Simulation summary

| crystal | space group | case | method | remark | result | measured |
|---|---|---|---|---|---|---|
| MnZn$_{3}$ | No. 123 | - | PBE | - | volume 13.9 Å³ per atom | MnZn3 (Pm-3m): volume = 14.38 Å³/atom (diffraction) |
| Ga$_{3}$InN$_{3}$Sb | No. 25 | - | GFN1-xTB (tight binding) | - | volume 15.9 Å³ per atom | - |
| Bi2TiAlO6 | P4/mmm | at 1.5 GPa | r2SCAN | - | DOS near E$_{F}$ (about ±0.2 eV) 0.288 states/eV per atom | - |
| In$_{4}$Li$_{5}$ | No. 164 | +2.4% strain along [11$\bar{2}$0], no Poisson relaxation | PBEsol | - | DOS near E$_{F}$ (about ±0.2 eV) 0.173 states/eV per atom; strain energy E$_{s}$ 2.553 meV/atom; axial stress under uniaxial loading (tensile positive) 1.967 GPa | - |
| B$_{3}$GaP$_{4}$ | No. 215 | - | PET-OMAD-S (machine-learned potential) | without LO-TO splitting | highest phonon wavenumber at q = 0 (without LO–TO splitting) 701 cm-1 | - |
| Re$_{2}$Se$_{3}$Te | - | atomically thin sheet | PBEsol | - | DOS near E$_{F}$ (about ±0.2 eV) 0.282 states/eV per atom | - |
| CoFe$_{2}$Ni | No. 123 | - | PET-OMat-S (machine-learned potential) | - | second-order elastic constant C$_{11}$ 167.4 GPa; second-order elastic constant C$_{12}$ 190.1 GPa; second-order elastic constant C$_{13}$ 134.6 GPa; second-order elastic constant C$_{33}$ 231.7 GPa; second-order elastic constant C$_{44}$ 98.43 GPa | - |
| Cd4HgS5 | P63mc | - | PW91 | doubtful: it includes the strain energy of another functional's geometry | energy per atom referenced to the P3m1-ordered phase with 20% unlike pairs 0.328 meV/atom | - |
| CN$_{2}$Sr | No. 166 | constrained to the CaCN$_{2}$ lattice | r2SCAN | - | average nearest-neighbor distance 1.531 Å; average nearest-neighbor distance at the 6-coordinate Sr site 2.471 Å | - |
| Co$_{3}$Fe$_{2}$Ni$_{3}$ | No. 47 | (001) in-plane biaxial strain of +3% | CHGNet 0.3.0 (machine-learned potential) | - | volume 11.1 Å³ per atom | - |
| AgAu$_{3}$Sb | No. 10 | - | LDA | - | DOS near E$_{F}$ (about ±0.2 eV) 0.339 states/eV per atom | - |
| Cr3Nb3Si2 | R32 | - | MACE-MPA-0 (machine-learned potential) | - | min. optical phonon freq. at Γ (imag. as negative) 137.2 cm-1 | - |
| AlAsInP | No. 25 | - | PBE+SOC | - | calculated E$_{g}$ (direct) 1.070 eV | - |
| Co$_{4}$RuSi$_{10}$ | No. 71 | (001) in-plane biaxial strain of +1.5% | LDA | - | DOS near E$_{F}$ (about ±0.4 eV) 0.431 states/eV per atom | - |
| Li4CoF7 | F-43m | - | PBEsol | - | largest atomic spin magnetic moment 3.125 μB | - |
| cubic S$_{2}$Ti | - | (001) in-plane biaxial strain of +2.25% | GFN1-xTB (tight binding) | - | volume 19.2 Å³ per atom | unstrained S2Ti (C2/m): volume = 39.12 Å³/atom (diffraction) |